Simulation summary

Compound & Symmetry & Case & Functional & Remark & Result & observed \\
\hline
Fe₅Pt₃Ni₄ & No. 6 & +2.4% isotropic strain within the (001) plane & EAM (force field) & - & energy relative to the unstrained cell 10.41 meV/atom; mean in-plane stress, positive in tension 5.606 GPa & - \\
CoCrS₂Br₂ & - & sheet & PBEsol & - & density of states within about 0.2 eV of the Fermi level 0.220 states/eV per atom; spin polarisation near the Fermi level 30.25 %; largest spin moment on one atom 2.511 μB & - \\
CePtBi & F-43m & - & PBE & - & mean Fermi velocity 0.458 10⁵ m/s; largest spin moment on one atom 0.770 μB & - \\
rock-salt HfN & No. 225 & -0.8% isotropic strain within the (001) plane & revPBE & - & calculated band gap 0.00 eV & unstrained HfN (Fm-3m): band gap = 0 eV (a metal, no gap) \\
Hg₆S₅Te & No. 156 & - & PBEsol & - & volume 26.9 Å³ per atom & - \\
Sc2InAlN4 & R-3m & -1% uniaxial strain along [0001] & PET-OMat-S (machine-learned potential) & - & volume 11.1 Å³ per atom & - \\
ordered Cd₀.₅Zn₀.₅Te & No. 160 & - & PBE & without LO-TO splitting & highest zone-center phonon 164 cm⁻¹ & - \\
bronze-phase TiO₂ & - & P = 2 GPa & Buckingham (force field) & without LO-TO splitting & highest zone-center phonon 939 cm⁻¹ & TiO2 (C2/m): highest zone-centre phonon = 857 cm⁻¹ (nanostructure, Raman spectroscopy) \\
CuMgPI & Pmm2 & at 1 GPa & r2SCAN & - & lattice constant a 3.682 Å; lattice constant b 4.293 Å; lattice constant c 6.375 Å; density 4.049 g/cm³; mean distance to the nearest neighbour 2.431 Å; mean distance from the Mg site to its 2 nearest neighbours 2.461 Å & - \\
Mn6SnGeC2 & P4/mmm & - & PBEsol & - & volume 10.9 Å³ per atom & - \\
Li₂GaAlO₄ & No. 12 & +2% isotropic strain within the (001) plane & PBE0@PBE & - & calculated smallest direct gap 6.943 eV & - \\
SiGe & P3m1 & +1.5% uniaxial strain along [0001], other dimensions held & PET-OMat-S (machine-learned potential) & - & lowest optical phonon at the zone centre (negative if imaginary) 47.41 cm⁻¹ & - \\